Simulation summary

formula, symmetry, system, observed, theory, remark, result
VMoSe3Te, P3m1, -, -, LDA, -, computed energy gap 0.00 eV
L12 TaIr3, Pm-3m, +1.5% biaxial strain in the (001) plane, -, LDA, -, computed energy gap 0.00 eV
Ba2ZrTiO6, P4/mmm, "-2.25% biaxial strain in the (001) plane, other dimensions held", -, optB88-vdW, -, electron effective mass m* 0.62 m0
CrOsO5, C2/c, -, -, PBE+U, -, "computed E_CBM − E_VBM over the mesh k-points only (may exceed the true Eg, taken as 0 if below 0.1 eV) 0.00 eV"
Ni4Mn3Al, Im-3m, -, -, MACE-MPA-0 (machine-learned potential), -, compression modulus 159 GPa
Y2HfSiO7, Cm, -0.5% uniaxial strain along [001], -, LDA, -, electron effective mass m* 0.48 m0
ScVSi2S2, P4mm, -, -, revTPSS, doubtful: it includes the strain energy of another functional's geometry, ΔEf -0.93 eV/atom
CuGaS2, P4/mmm, -1.6% uniaxial strain along [001], -, LDA, -, mean density of states in a window of roughly ±0.2 eV centred on EF 0.347 states/eV per atom; avg. Fermi velocity vF 7.345 10⁵ m/s; strain energy Es 2.586 meV per atom; σ_uniaxial (tensile > 0) -3.591 GPa
Cs2CoSe2, Ibam, -, -, GGA-PBEsol, not the ground state, maximum atom-resolved spin moment 2.124 μB
Mg10TlIn, C2, -, -, LDA (VWN), -, mean density of states in a window of roughly ±0.4 eV centred on EF 0.400 states/eV per atom
Ga2AlP2Sb, Imm2, -1.5% biaxial strain in the (001) plane, -, CHGNet 0.3.0 (machine-learned potential), -, cell volume per atom 23.0 Å^3/atom
wurtzite CdO, -, +1% biaxial strain in the (0001) plane, unstrained CdO (Fm-3m): optical gap 2.2 eV, GGA-PBEsol, -, computed energy gap 0.00 eV
RuSi2, Fm-3m, on the lattice of CoSi2, -, WC, -, mean density of states in a window of roughly ±0.2 eV centred on EF 0.592 states/eV per atom; avg. Fermi velocity vF 6.441 10⁵ m/s
CuPTe2, R-3m, -, -, PET-OMat-S (machine-learned potential), -, G_Hill 29.59 GPa; E_Hill 77.55 GPa; elastic stiffness constant C11 111.7 GPa; elastic stiffness constant C12 49.65 GPa; elastic stiffness constant C13 53.32 GPa; elastic stiffness constant C33 82.76 GPa
HfRuMoN3, I4mm, at 8 GPa, -, SevenNet-0 (machine-learned potential), doubtful: it relaxed to a cell whose proportions differ from the given one's by over 8%, cell volume per atom 10.7 Å^3/atom
GaAl6As6Sb, R3m, "-1.5% biaxial strain in the (0001) plane, other dimensions held", -, GGA-PBE, -, average nearest-neighbor distance ⟨dNN⟩ 2.478 Å; shortest Al–neighbor distance in the first coordination shell 2.466 Å; longest Al–X distance (X = first-shell neighbor) 2.574 Å
Ag3Cd, P63/mmc, -1.5% uniaxial strain along [0001], -, GGA-PBEsol, -, cell volume per atom 17.2 Å^3/atom
Sn3Ge5, Pmm2, -, -, PET-OMat-S (machine-learned potential), -, cell volume per atom 28.5 Å^3/atom
SnGe2C3, Imm2, on the lattice of SnSi2C3, -, GGA-PBEsol, without LO-TO splitting, ω_max(Γ) 824 cm-1
Pd4GeSi3, Pm, +2.4% biaxial strain in the (001) plane, -, GGA-PBEsol, -, cell volume per atom 15.2 Å^3/atom
bcc Al, -, -, -, SCAN, -, electronic DOS g(EF) 0.409 states/eV per atom; avg. Fermi velocity vF 16.70 10⁵ m/s; E − E_fcc 78.53 meV per atom
CuInPCl, I212121, +1% biaxial strain in the (001) plane, -, GGA-PBEsol, doubtful, mean in-plane stress σ∥ (positive = tensile) 0.580 GPa
SiO2, P1, -3.6% biaxial strain in the (001) plane, unstrained SiO2 (P1): volume 14.74 Å³/atom (diffraction), non-SCC DFTB (tight binding), -, cell volume per atom 15.3 Å^3/atom
GaMgInO4, R3m, -, -, GGA-PBEsol, -, lowest Γ-point phonon frequency excluding acoustic modes (imaginary reported as negative) 98.83 cm-1